DFT results

Formula  Symmetry  System  Theory  Remark  Volume per atom [A^3/atom]  measured
Rb2SnPbI6  P4/mmm, No. 123  -  DFT (PBEsol)  -  47.4  -
Sc2GaN3  P-3m1, No. 164  -  DFT (PBE)  -  10.9  -
SnO  Cmc2_1, No. 36  -  DFT (LDA)  doubtful: it relaxed to a cell whose proportions differ from the given one's by over 8%  16.4  volume 19.88 Å³/atom (diffraction)
HfO2  P4_2/nmc, No. 137  -  DFT (PBEsol)  -  10.9  HfO2 (P21/c): volume 11.53 Å³/atom (diffraction)
BaBiO2Cl  Cmcm  -1% biaxial strain in the (001) plane  DFT (LDA)  -  20.1  -
NbGe2Sb  R3m, No. 160  -  DFT (r2SCAN)  -  20.7  -
TiNi2Au  Fm-3m, No. 225  -  EAM (force field)  -  14.2  -
Ba2CuTlO5 (Tl-1201)  -  -  MACE-MPA-0 (machine-learned potential)  -  16.1  volume 15.71 Å³/atom (diffraction)